Simulation summary

Calculations on ordered Ta0.5Nb0.5Te4 (space group P422, #89) with PBEsol (remark: doubtful: it includes the strain energy of another functional's geometry) yield an energy of formation of -0.3 eV per atom.

Calculations on ordered ScIn0.5Ga0.5O3 (space group Cm, #8) with SevenNet-0 (machine-learned potential) yield an energy of formation of -2.6 eV per atom.

With PBEsol, we obtain for ordered Sc0.5Ga0.5N (space group I4_1/amd, #141) an energy of formation of -1.1 eV per atom.

Calculations on Al2NP (space group P-6m2, #187) with r2SCAN (remark: doubtful: it includes the strain energy of another functional's geometry) yield an energy of formation of -0.1 eV per atom.

With PET-MAD-S 1.6 (machine-learned potential), we obtain for NaBr2Cl (space group P4/mmm, #123) an energy of formation of -1.1 eV per atom.

With PBE, we obtain for a two-dimensional (2D) nanosheet of InSbSTe2 an energy of formation of -0.2 eV per atom.

With PBE, we obtain for InAsF4 (space group Cmmm, #65) (remark: doubtful: it includes the strain energy of another functional's geometry) an energy of formation of -1.8 eV per atom.

With MACE-MPA-0 (machine-learned potential), we obtain for AlLuTa2O8 (space group P2, #3) an energy of formation of -3.2 eV per atom.

Calculations on Y2MgP2Br2 (space group R3m, #160) with r2SCAN yield an energy of formation of -1.5 eV per atom.

With MACE-MPA-0 (machine-learned potential), we obtain for KLiO (space group F-43m, #216) an energy of formation of -1.1 eV per atom.

With r2SCAN, we obtain for Ti3CoSi8 (space group Pm-3m, #221) an energy of formation of -0.1 eV per atom.

With r2SCAN, we obtain for InGa5As3Bi3 (space group P3m1) (remark: doubtful: it includes the strain energy of another functional's geometry) an energy of formation of -0.2 eV per atom.

Calculations on MgSb2O6 (magnesium antimonate) (space group P4_2/mnm, #136) with PBE (remark: doubtful: it includes the strain energy of another functional's geometry) yield an energy of formation of -1.7 eV per atom. As measured, it has a formation enthalpy of -1743 kJ/mol (bystromite (tetragonal), powder, 298.15 K, high-temperature oxide melt solution calorimetry).

With PBE+D3, we obtain for CdHg2Zn3S6 (space group Cm, #8) an energy of formation of -0.6 eV per atom.

Calculations on AlSbP2I2 (space group P2/m, #10) with PBEsol yield an energy of formation of -0.1 eV per atom.

Calculations on LiKTa2O6 (space group R3) with r2SCAN (remark: doubtful: it includes the strain energy of another functional's geometry) yield an energy of formation of -2.9 eV per atom.

With r2SCAN, we obtain for B3Al4NAs6 (space group R3m, #160) an energy of formation of -0.2 eV per atom.

With PBE, we obtain for ZnAl2Se2Te2 (space group C2, #5) (remark: doubtful: it includes the strain energy of another functional's geometry) an energy of formation of -0.6 eV per atom.

Calculations on BaTiIr6Si4 (space group P6/mmm, #191) with MACE-MPA-0 (machine-learned potential) yield an energy of formation of -0.5 eV per atom.

With PW91, we obtain for CaPdBr6 (space group R-3, #148) an energy of formation of -1.0 eV per atom.

With PET-OMat-S (machine-learned potential), we obtain for CrMoC (space group I-4m2, #119) an energy of formation of 0.0 eV per atom.

With MACE-MPA-0 (machine-learned potential), we obtain for ordered Mg0.75Zn0.25O (space group C2/m, #12) (C2/m ordering, 46% unlike pairs) an energy of formation of -2.5 eV per atom.

Calculations on Nb2GeAs (space group P6_3/mmc, #194) with PBEsol yield an energy of formation of -0.4 eV per atom.

Calculations on ordered In0.5Ga0.5As0.5P0.5 (space group Pmm2, #25) with PBE (remark: doubtful: it includes the strain energy of another functional's geometry) yield an energy of formation of -0.3 eV per atom.